{"formula": "Ta₂O₅ (tantalum pentoxide)", "sg": "#65", "case": "+1.2% biaxial strain in the (100) plane", "xc": "PBEsol", "volume [A^3/atom]": 14.0, "observed": "unstrained Ta2O5 (Pmmm): volume = 12.73 Å³/atom (diffraction)"}
{"formula": "Pb2S3", "sg": "C2/m", "xc": "r2SCAN+rVV10+SOC", "volume [A^3/atom]": 26.7}
{"formula": "Hg₂ZnCd₃Se₆", "sg": "#1", "xc": "r2SCAN", "volume [A^3/atom]": 27.9}
{"formula": "FeCo₂In₂Ga₂", "sg": "#69", "xc": "r2SCAN", "remark": "doubtful", "volume [A^3/atom]": 15.5}
{"formula": "GaAl₄PAs₄", "sg": "#44", "case": "at 3 GPa", "xc": "PET-MAD-S 1.6 (machine-learned potential)", "volume [A^3/atom]": 21.5}
{"formula": "Zn₂C", "sg": "#194", "xc": "PET-MAD-S 1.6 (machine-learned potential)", "volume [A^3/atom]": 13.8}
{"formula": "TlInCd₂F₄Cl₂", "sg": "#107", "case": "at 2 GPa", "xc": "HSE06", "volume [A^3/atom]": 20.7}
{"formula": "ZnBeAsH", "sg": "#156", "xc": "PBEsol", "volume [A^3/atom]": 12.0}
{"formula": "ZrSe₂ (zirconium diselenide)", "sg": "#166", "xc": "r2SCAN+D3(BJ)", "volume [A^3/atom]": 26.2}
{"formula": "In₂Ga₄AlP₇", "sg": "#44", "xc": "r2SCAN+rVV10", "volume [A^3/atom]": 21.6}
{"formula": "ZnO", "sg": "F-43m", "case": "-0.8% biaxial strain in the (110) plane", "xc": "PBEsol", "volume [A^3/atom]": 11.7, "observed": "unstrained ZnO (P63mc): volume = 11.90 Å³/atom (298 K, diffraction)"}
{"formula": "Ga₂NAs", "sg": "#115", "xc": "HSE06", "volume [A^3/atom]": 16.3}
{"formula": "Cd₃ZnO₄", "sg": "#215", "case": "-0.5% biaxial strain in the (110) plane", "xc": "r2SCAN+D3(BJ)-ATM", "volume [A^3/atom]": 14.9}
{"formula": "K₂MgH₃F", "sg": "#71", "case": "+1% biaxial strain in the (001) plane", "xc": "r2SCAN+D3(BJ)", "volume [A^3/atom]": 15.3}
{"formula": "ZnSiAs₂ (zinc silicon arsenide)", "sg": "#160", "xc": "vdW-DF-cx", "volume [A^3/atom]": 22.2}
{"formula": "TiVSi", "sg": "#129", "case": "-1% uniaxial strain along [100]", "xc": "r2SCAN", "volume [A^3/atom]": 14.4}
{"formula": "In2TaNbO8", "sg": "P2", "xc": "PET-OMAD-S (machine-learned potential)", "volume [A^3/atom]": 12.1}
{"formula": "TlGaSSe", "sg": "#186", "case": "+3.6% biaxial strain in the (0001) plane", "xc": "PET-MAD-S 1.6+D3(BJ) (machine-learned potential)", "volume [A^3/atom]": 27.1}
{"formula": "Zr₂Co₂Ag", "sg": "#71", "case": "+0.75% biaxial strain in the (001) plane", "xc": "HSE06", "remark": "doubtful: it relaxed to a cell whose proportions differ from the given one's by over 8%", "volume [A^3/atom]": 17.7}
{"formula": "Si", "sg": "Ia-3", "case": "at 4.5 GPa", "xc": "LDA", "volume [A^3/atom]": 17.0, "observed": "Si (Ia-3) at ambient pressure: volume = 18.26 Å³/atom (diffraction)"}
{"formula": "Sr₂Pb", "sg": "#225", "xc": "PBEsol", "volume [A^3/atom]": 42.4, "observed": "Sr2Pb (Pnma): volume = 38.47 Å³/atom (diffraction)"}
{"formula": "YNiB₂", "sg": "#38", "xc": "HSE06", "volume [A^3/atom]": 13.6}
{"formula": "RuAl₂", "sg": "#139", "xc": "PET-OMAD-S (machine-learned potential)", "volume [A^3/atom]": 13.7}
{"formula": "Ga₄PAsSb₂", "sg": "#25", "xc": "PET-OMat-S (machine-learned potential)", "volume [A^3/atom]": 26.0}